Calculated properties

VSe2 (P-6m2)
functional: r2SCAN+D3(BJ)
V/N: 20 A^3/atom

VTiSc2O6 (R3), Hf-for-Sc substitution (site 2 of 2), with 12.5% hafnium
functional: DFT (r2SCAN)
remark: not the ground state
net spin magnetisation per cell: 13 μ_B
largest local spin magnetic moment μ_spin: 2.127 μ_B

Cu2MgSiS4 (Pmn2_1), Fe-for-Mg substitution, substitution level 1/4
functional: DFT (r2SCAN)
a: 7.502 Å
cell length b: 6.392 Å
lattice parameter c: 6.154 Å
average of the 4 shortest interatomic distances from the doping site: 2.353 Å
lattice volume change on a per-atom basis: -1.018 %

LaCuHf2N4 (Cmcm)
functional: SOGGA
formation enthalpy: -1.5 eV atom⁻¹

4H-PbI2 (P6_3mc), nanosheet, 4-layer
functional: r2SCAN+D3(BJ)
calculated bandgap energy: 2.7 eV
expt.: PbI2 (P63mc): optical gap 2.58 eV (nanostructure, 3 layers, 3 nm, 4 K, exciton photoluminescence peak wavelength)

Al2Ga4N5P (Cm), neutral vacancy on the N sublattice (site 4 of 5), vs. pure elements, 36 atoms/cell
functional: DFT (PBEsol)
E_f: 3.8 eV

Bi2CaO4 (R-3m), nanosheet, 2-layer
functional: rev-vdW-DF2
calculated direct band gap: 2.680 eV

Sr2Ga3Al (P-6m2), neutral Al interstitial, 24-atom cell
functional: rMGGAC
mean density of states in a window of roughly ±0.4 eV centred on EF: 0.396 states/eV per atom